We ran r2SCAN on rhombohedral Ir3Zn2 [R-3m] and found that its partial DOS of Ir 5d states at EF per eV and Ir atom is 0.62 and its partial DOS of Zn 3d states at EF per eV and Zn atom is 0.013.

When tetragonal CaRuIrAs2 [I-4m2] is calculated with r2SCAN, the volume is 19 Å3/atom.

We ran r2SCAN on monoclinic BaPt2SnSb [P21/m] and found that its electric field gradient Vzz at Ba is -3.32 ×10²¹ V/m², its η of the EFG at Ba is 0.81, its absolute value of eQV_zz/h at the barium nucleus is 18.9 MHz, its frequency of the uppermost Ba NQR line is 10.5 MHz, its electric field gradient Vzz at Sn is 5.92 ×10²¹ V/m² and its η of the EFG at Sn is 0.87.

We ran r2SCAN on cubic CrFeAs [F-43m] and found that its bare plasma frequency ωpl is 3.78 eV, its rms band velocity at the Fermi level is 4.37 ×10⁵ m/s, its product of electrical resistivity ρ and carrier mean free path λ is 15.5 ×10⁻¹⁶ Ω m² and its transport spin polarization is 96 %. In experiments on CrFeAs (P-62m), the plasma energy is 0.879 eV (along c, 6 K, reflectance).

When Zr4AlPN2 [P-6m2] is calculated with r2SCAN, the N(EF) is 0.28 per eV per atom.

When orthorhombic Sr2TlN [Cmcm] is calculated with r2SCAN+rVV10, the E_f is -0.7 eV atom⁻¹.

When tetragonal ZrPtAu [I4mm] is calculated with r2SCAN, the position of the reflectivity dip is 670 nm and the R_min at the reflectivity dip is 40 %.

We ran r2SCAN on orthorhombic Mg5Ga3 [Fmmm] and found that its 4s orbital population per Ga atom (occupied states) is 1.6, its occupied Ga 4s band center relative to the Fermi level is -5.99 eV, its 4p orbital population per Ga atom (occupied states) is 3.1 and its occupied Ga 4p band center relative to the Fermi level is -2.79 eV.

We ran r2SCAN on orthorhombic Ta7Mo [Pmmm] and found that its N(EF) is 1.03 per eV per atom.

When tetragonal BaFeZnGa2 [P4/mmm] is calculated with r2SCAN, the net magnetic moment μ is 0.0 μ_B/atom.

We ran r2SCAN+rVV10 on monoclinic CaYAgSe3 [P21/m] and found that its compression modulus is 53 GPa.

We ran r2SCAN+rVV10 on trigonal Rb3Ag2PbCl9 [P-3m1] and found that its partial DOS of Ag 4d states at EF per eV and Ag atom is 0.87, its partial DOS of Pb 6s states at EF per eV and Pb atom is 0.20, its partial DOS of Pb 6p states at EF per eV and Pb atom is 0.079 and its partial DOS of Cl 3p states at EF per eV and Cl atom is 0.33.

When Ca2Pt4Al3Sn [P-4m2] is calculated with r2SCAN, the 450 nm reflectance is 60 %, the 550 nm reflectance is 58 %, the 633 nm reflectance is 65 % and the 650 nm reflectance is 65 %.

We ran r2SCAN+rVV10 on triclinic Li(H2SO4)3(HSO4) [P1] and found that its hole density-of-states effective mass is 18 m0, its valence-band effective DOS at 300 K is 2e+21 cm^-3 and its splitting of the top two valence bands is 0.01 eV.

We ran r2SCAN on alpha-LiAlSiO4 [R3] and found that its theoretical smallest direct gap is 5.98 eV.

When triclinic NiMo3S4 [P-1] is calculated with r2SCAN, the average Bader volume of Ni is 12.5 Å3, the average Bader volume of Mo is 13.1 Å3 and the average Bader volume of S is 20.5 Å3.

When Ba2AuSn3 [Fmmm] is calculated with r2SCAN, the ρλ product along the least favorable axis is 199 ×10⁻¹⁶ Ω m².

We ran r2SCAN on orthorhombic PdAg6Au5 [Immm] and found that its 4d orbital population per Pd atom (occupied states) is 9.5, its occupied Pd 4d band center relative to the Fermi level is -2.18 eV, its 4d orbital population per Ag atom (occupied states) is 9.9, its occupied Ag 4d band center relative to the Fermi level is -4.57 eV, its 5d orbital population per Au atom (occupied states) is 9.8 and its occupied Au 5d band center relative to the Fermi level is -4.30 eV.

We ran r2SCAN on tetragonal Pd2ZnAl2 [P4/mbm] and found that its ρλ product along the least favorable axis is 19.1 ×10⁻¹⁶ Ω m².

We ran r2SCAN on monoclinic Sr2AgNpO6 [C2/m] and found that its net magnetic moment μ is 0.0 μ_B/atom.

We ran r2SCAN+U on orthorhombic Ba6Ni7F26 [Immm] and found that its magnetic polarization J is 0.043 T.

We ran r2SCAN + SOC on trigonal KHgInF6 [P-31c] and found that its r2SCAN+SOC band gap is 3.42 eV.

We ran r2SCAN on tetragonal YPt5Al [P4/mmm] and found that its 400–700 nm absorption cross section per volume of a sphere in water in the small-particle limit is 10 μm²/μm³ and its 700–1350 nm absorption cross section per volume of a sphere in water in the small-particle limit is 4.8 μm²/μm³.

We ran r2SCAN on Pt2InSb [P-6m2] and found that its L* is 79, its CIELAB a* (+ red, − green) is 2, its CIELAB yellow-blue coordinate b* is 1 and its chroma (C*ab) is 2.

When trigonal CaZn(SO4)2 [P-3] is calculated with r2SCAN shifted to the HSE06 gap, the direct optical absorption onset E_onset at 1 μm⁻¹ is 7.94 eV, the theoretical onset–gap separation (E_onset − E_gap) is 0.67 eV, the direct optical absorption onset E_onset at 10 μm⁻¹ is 8.62 eV, the absorption coefficient at 589 nm from direct transitions is 0.00 per μm and the ideal solar cell efficiency η (thickness L = 0.5 μm, direct absorption) is 0.0 %.

When perovskite RbCaH3 is calculated with r2SCAN, the electric field gradient Vzz at Rb is 0.00 ×10²¹ V/m², the electric field gradient Vzz at Ca is 0.00 ×10²¹ V/m², the electric field gradient Vzz at H is 0.42 ×10²¹ V/m², the η of the EFG at H is 0.00, the absolute value of eQV_zz/h at the hydrogen nucleus is 0.029 MHz and the frequency of the uppermost H NQR line is 0.022 MHz.

We ran r2SCAN+rVV10 on tetragonal Li2BaSiSe4 [I-42m] and found that its hole effective mass mh* in the (001) plane is 0.70 m0 and its hole effective mass along the c axis is 1.1 m0.

When tetragonal Cs2NbI4Br2 [I4/mmm] is calculated with r2SCAN+rVV10 shifted to the HSE06 gap, the ordinary-ray index of refraction at a wavelength of 589 nm is 2.24 and the RI at 589 nm (along c) is 2.30.

When La3Zn4Ge2 [C2/m] is calculated with r2SCAN, the 5d orbital population per La atom (occupied states) is 2.4, the occupied La 5d band center relative to the Fermi level is -1.88 eV, the 4f orbital population per La atom (occupied states) is 0.2, the occupied La 4f band center relative to the Fermi level is -1.42 eV, the 3d orbital population per Zn atom (occupied states) is 9.9 and the occupied Zn 3d band center relative to the Fermi level is -7.27 eV.

We ran r2SCAN+U+rVV10 on monoclinic KLiMnBr4 [P21/m] and found that its b-axis electron effective mass is 0.57 m0, its me* at 21° from [10−1] is 0.59 m0 and its me* at 5° from [101] is 0.73 m0.

We ran r2SCAN+rVV10 on monoclinic Ba6Ge2ON [P21/c] and found that its N(EF) is 0.74 per eV per atom.

We ran r2SCAN+rVV10 on hexagonal CaSe [P63/mmc] and found that its E_f is -2.3 eV atom⁻¹. In experiments on CaSe (Fm-3m), the formation enthalpy is -368.2 kJ/mol, or -1.908 eV/atom (single crystal, 298 K).